## monoclinic In<sub>3</sub>Al<sub>3</sub>NSb<sub>5</sub> (Pm)
PET-OMAD-S (machine-learned potential) results
E<sub>f</sub>: -0.03 eV per atom

## rhombohedral scandium aluminate (ScAlO<sub>3</sub>) (R3c)
PW91 results
remark: doubtful
electron band mass: 2.89 mₑ

## orthorhombic K<sub>2</sub>NaInAs<sub>2</sub> (Ibam), at the lattice parameters of K<sub>2</sub>NaGaAs<sub>2</sub>
PBE results
computed minimum direct energy gap: 0.831 eV

## orthorhombic Ga<sub>3</sub>AsSb<sub>2</sub> (Imm2), -0.8% uniaxial deformation along [100]
PBE results
longest center-to-vertex distance in the Ga coordination polyhedron: 2.688 angstrom
average lateral strain: 0.174 %

## rhombohedral ordered Ga<sub>1.5</sub>Al<sub>0.5</sub>O<sub>3</sub> (R3), +2% (0001) biaxial strain
PBE0@PBE results
computed electronic band gap: 4.99 eV
experiment: Ga1.5Al0.5O3 (alloy, monoclinic beta, C2/m): band gap 5.15 eV (film, XPS energy loss onset)

## cubic hafnium nitride (HfN) (Fm-3m), at the lattice parameters of InN
PET-OMat-S (machine-learned potential) results
B<sub>0</sub>: 161 GPa
experiment: unstrained HfN (Fm-3m): bulk modulus 260 GPa

## Hf4ZrN5 (R-3m)
MACE-MPA-0 (machine-learned potential) results
VRH shear modulus G: 128.5 GPa
E<sub>VRH</sub>: 332.9 GPa
elastic stiffness constant C<sub>11</sub>: 438.7 GPa
elastic stiffness constant C<sub>12</sub>: 181.2 GPa
elastic stiffness constant C<sub>13</sub>: 199.7 GPa
elastic stiffness constant C<sub>33</sub>: 404.8 GPa

## trigonal Sn<sub>5</sub>ZnO<sub>6</sub> (P-3m1)
r²SCAN+D3(BJ) results
remark: doubtful: it includes the strain energy of another functional's geometry
E<sub>f</sub>: -0.92 eV per atom